First-principles data

DFT-PBEsol run on YLaSiGeO7 (space group P1), +3.6% biaxial strain in the (010) plane, other dimensions held finished: energy relative to the unstrained cell = 28.55 meV/atom, mean in-plane stress, positive in tension = 8.349 GPa
rev-vdW-DF2 run on GeSi3C3Sn (space group P3m1), external pressure of 4 GPa finished: density of states within about 0.4 eV of the Fermi level = 0.161 states/eV per atom
DFT-r2SCAN run on Ta5VN6 (space group P-6), +1% [1-100] uniaxial strain, lateral dimensions fixed finished: density of states within about 0.4 eV of the Fermi level = 0.156 states/eV per atom, energy relative to the unstrained cell = 1.695 meV/atom, uniaxial stress, positive in tension = 5.315 GPa
SevenNet-l3i5 (machine-learned potential) run on WMoN2 (space group Pmm2), -0.75% [010] uniaxial strain finished: lowest optical phonon at the zone centre (negative if imaginary) = 46.97 cm⁻¹
PET-OMat-S (machine-learned potential) run on SrMnNO2 (space group P4/mmm) finished: shear modulus (Hill average) = 63.54 GPa, Young's modulus (Hill average) = 157.5 GPa, elastic constant C11 = 170.0 GPa, elastic constant C12 = 56.32 GPa, elastic constant C13 = 63.52 GPa, elastic constant C33 = 205.7 GPa
r²SCAN+rVV10 run on 1T-titanium diselenide finished: density of states within about 0.2 eV of the Fermi level = 0.197 states/eV per atom, mean Fermi velocity = 3.444 10⁵ m/s
DFT-PBEsol run on CuCoNi2Al4 (space group Pmmm), +2% [010] uniaxial strain finished: volume = 12 Å³/atom
DFT-PBEsol run on SrCaS2 (space group P4/mmm) finished: elastic Debye temperature = 386.2 K
DFT-PBE run on Cs2Pb2Cl3I3 (space group P-4m2), at 6 GPa finished: volume = 37 Å³/atom
DFT-PBEsol run on HfZr2N3 (space group P-6m2), -0.5% equibiaxial strain in (0001) finished: strain normal to the (0001) plane = 0.244 %
DFT (LDA) run on titanium orthosilicate (space group Cmmm), biaxially strained by +3% in the (001) plane, cell otherwise fixed finished: calculated smallest direct gap = 1.076 eV
DFT-r2SCAN run on rutile-type nickel difluoride, biaxially strained by +3% in the (001) plane, cell otherwise fixed (remark: doubtful) finished: calculated band gap = 0.0 eV; vs experiment: unstrained NiF2 (P42/mnm): band gap 9.0 eV
MS2 run on SnGe (space group F-43m), at 6 GPa finished: volume = 26 Å³/atom
B3LYP run on NiAs-type manganese(II) selenide, +1% [1-100] uniaxial strain finished: calculated smallest direct gap = 2.633 eV, largest spin moment on one atom = 4.347 μB; vs experiment: MnSe (F-43m): band gap 3.4 eV (film)
DFT-r2SCAN run on TiCoCu2 (space group P4mm), +1% equibiaxial strain in (001) finished: density of states at the Fermi level = 0.454 states/eV per atom, mean Fermi velocity = 3.507 10⁵ m/s
DFT-PBEsol run on CrZrCN (space group R3m), -1.5% equibiaxial strain in (0001) (remark: not the ground state) finished: strain normal to the (0001) plane = 0.976 %
r²SCAN+rVV10 run on Al3NSb2 (space group P3m1), -3.6% equibiaxial strain in (0001) (remark: doubtful: it includes the strain energy of another functional's geometry) finished: energy relative to the unstrained cell = 14.71 meV/atom
r²SCAN+SOC run on tin (space group Pm-3m) (remark: doubtful) finished: density of states within about 0.2 eV of the Fermi level = 0.514 states/eV per atom
DFT-PBE run on Ba3Cd3SiGe2 (space group R32), using the Ba3Al3SiGe2 cell parameters finished: density of states within about 0.2 eV of the Fermi level = 0.591 states/eV per atom
AM05 run on NiAs-type cobalt monoantimonide finished: calculated band gap = 0.0 eV
DFT (LDA) run on NiO (space group P4/nmm) finished: energy of formation = -0.7 eV/atom; vs experiment: NiO (Fm-3m): formation enthalpy -244.6 kJ/mol (298 K)
PBE+D3(BJ) run on Al8Te2Se5S (space group Pm), +3% [100] uniaxial strain finished: calculated band gap = 0.8 eV
DFT-r2SCAN run on Pt4In5Ga3 (space group P-43m) finished: volume = 20 Å³/atom
DFT-PBEsol run on SnWO5 (space group Pmc21) (remark: doubtful) finished: hole mass (harmonic mean over directions) = 3.617 m_e
DFT-PBEsol run on MgCdTe2 (space group R3m), +0.75% equibiaxial strain in (0001) finished: lowest optical phonon at the zone centre (negative if imaginary) = 33.46 cm⁻¹
DFT-PBE run on Cs2Ni2Cl3I3 (space group Cm), -0.5% uniaxial strain along [001] finished: volume = 35 Å³/atom
PBE+D3(BJ) run on HfSSe (space group P3m1), +4.5% shear deformation between [1-100] and [11-20] (remark: without LO-TO splitting) finished: top optical phonon = 305 cm-1
DFT (LDA) run on Ba2AsSbS6 (space group Fm-3m) finished: energy of formation = -1.0 eV/atom
DFT-PBEsol run on GdYGe2 (space group Amm2), -0.5% biaxial strain in the (100) plane finished: net moment = 1.8 μB/atom
DFT-r2SCAN run on CdP2 (space group I4122) finished: calculated band gap = 1.0 eV; vs experiment: CdP2 (P43212): band gap 2.06 eV (single crystal, 300 K)
DFT-r2SCAN run on PdNiSi (space group P3m1), +1% uniaxial strain along [1-100] (remark: doubtful: it relaxed to a cell whose proportions differ from the given one's by over 8%) finished: calculated band gap = 0.0 eV
EAM (force field) run on Ta7Co6 μ phase, +0.75% shear deformation between [0001] and [11-20] finished: energy relative to the unstrained cell = 0.060 meV/atom, shear stress = 0.173 GPa